| formula | symmetry | case | experiment | functional | remark | result |
|---|---|---|---|---|---|---|
| Be2SSe | I-42d | +0.8% uniaxial strain along [100] | - | GGA-PBEsol | - | cell volume per atom 16 Å^3/atom |
| YAlSi | P4/nmm | - | - | r²SCAN | - | bulk resistivity × MFP, c direction 16.23 10⁻¹⁶ Ω m² |
| Al2 As5 B1 Ga2 | R3m, #160 | - | - | r²SCAN | - | reciprocal of the direction-averaged inverse hole effective mass 0.150 m0 |
| Zr4Al | I4/m | - | - | GGA-PBEsol | - | single-crystal elastic constant C33 123.4 GPa; single-crystal elastic constant C44 58.63 GPa; directionally averaged bare plasma frequency 3.723 eV; in-plane Drude plasma frequency 3.529 eV; Drude plasma frequency for light polarized along c 4.083 eV; orientation-averaged ρλ product 11.35 10⁻¹⁶ Ω m² |
| ordered Cd₀.₆Zn₀.₄Te | R3m, #160 | - | - | GGA-PBEsol | without LO-TO splitting | highest phonon wavenumber at q = 0 (without LO–TO splitting) 186 1/cm |
| 2H-BaNiO3 | P63/mmc | +1.5% biaxial strain in the (10-10) plane, other dimensions held | - | LDA | - | calculated smallest valence-to-conduction band gap at the same k-point 1.152 eV |
| C2 In1 K1 O6 | R3̄, #148 | +1.6% isotropic strain within the (0001) plane | - | GGA-PBEsol | without LO-TO splitting | highest phonon wavenumber at q = 0 (without LO–TO splitting) 1388 1/cm |
| LiMoOsGa | F-43m | - | - | LDA | - | cell volume per atom 13 Å^3/atom |
| Si1 Sn3 Sr1 | Fmm2, #42 | keeping the SrAlSn₃ lattice | - | rVV10 | doubtful | density of states within about 0.2 eV of the Fermi energy 0.406 states/eV per atom |
| Cu2 Ti1 | P4/nmm, #129 | - | - | vdW-DF-C09 | - | cell volume per atom 13 Å^3/atom |
| Cl5 Cs2 Ge1 I1 | I4mm, #107 | - | - | r²SCAN | - | unit-cell parameter a 7.706 angstrom; c 10.10 angstrom; theoretical density 3.558 g cm⁻³; mean nearest-neighbour (NN) spacing 2.679 angstrom; minimum distance from Cl to its nearest neighbors 2.293 angstrom; longest Cl–neighbour distance in the first coordination sphere 2.331 angstrom |
| ordered Ga₂Al₀.₅In₀.₅NAs₂ | P1, #1 | - | - | r²SCAN | - | theoretical density 5.432 g cm⁻³; mean nearest-neighbour (NN) spacing 2.138 angstrom; unit-cell parameter a 6.484 angstrom; cell length b 6.501 angstrom; c 6.575 angstrom; average distance between each Al atom and its closest neighbour 1.887 angstrom |
| ordered In₀.₈Al₀.₂P | Imm2, #44 | - | In0.8Al0.2P (P63mc): band gap = 1.8 eV (nanostructure, 300 K, broad cathodoluminescence peak assigned to the shell) | HSE | - | calculated smallest valence-to-conduction band gap at the same k-point 1.804 eV |
| Br6 Hg1 In1 Rb1 | P312, #149 | - | - | PET-OMat-S+D3(BJ) (machine-learned potential) | without LO-TO splitting | highest phonon wavenumber at q = 0 (without LO–TO splitting) 176 1/cm |
| ordered ZnS₀.₂₅Se₀.₂₅Te₀.₅ | Cm, #8 | - | - | Stillinger-Weber (force field) | - | polycrystalline shear modulus in the Voigt-Reuss-Hill approximation 34.56 GPa; Young's modulus (Voigt–Reuss–Hill average) 91.48 GPa; Voigt-Reuss-Hill Poisson ratio ν_VRH 0.324; polycrystalline longitudinal sound velocity 5.036 km s⁻¹; transverse acoustic velocity vT in polycrystalline form 2.572 km s⁻¹; Debye temperature from elastic constants 293.6 K |
| Mg2 S1 Se1 Te1 Zn1 | C2, #5 | - | - | mBEEF | doubtful | reciprocal of the direction-averaged inverse hole effective mass 0.695 m0 |